DFT results

With HSE, we obtain for InAlGa2P3As (Pm) a V/N of 22 Å³/atom.
With HSE, we obtain for AlBAs2 (R3m) (-2% uniaxial strain along [1-100]) a V/N of 18 Å³/atom.
With MACE-MPA-0 (machine-learned potential), we obtain for Al₅N₂P₂As (No. 160) a V/N of 17 Å³/atom.
Calculations on ZnBeSe₂ (No. 115) with DFT-LDA yield a V/N of 19 Å³/atom.
With r²SCAN, we obtain for ordered In₀.₂₅Al₀.₇₅P₀.₅As₀.₅ (No. 38) a V/N of 23 Å³/atom.
Calculations on Mg2ZnO3 (P3m1) (at 12 GPa) with rigid-ion Morse (force field) yield a V/N of 10 Å³/atom.
With PET-MAD-S 1.6 (machine-learned potential), we obtain for OsScLa (No. 129) (remark: doubtful: it relaxed to a cell whose proportions differ from the given one's by over 8%) a V/N of 23 Å³/atom.
With GGA-PBEsol, we obtain for rock-salt GaN (ε_biax = +1.5% in the (110) plane) a V/N of 10 Å³/atom. Experimentally, unstrained GaN (P63mc) has a volume of 11.52 Å³/atom (diffraction).
With HSE, we obtain for Ga3PSb2 (P3m1) a V/N of 26 Å³/atom.
With HSE03, we obtain for In₂AgSc (No. 225) a V/N of 22 Å³/atom.
With HSE, we obtain for Zr₂N (No. 136) a V/N of 16 Å³/atom.
With DFT-LDA, we obtain for ordered PbSe₀.₅Te₀.₅ (No. 12) a V/N of 29 Å³/atom.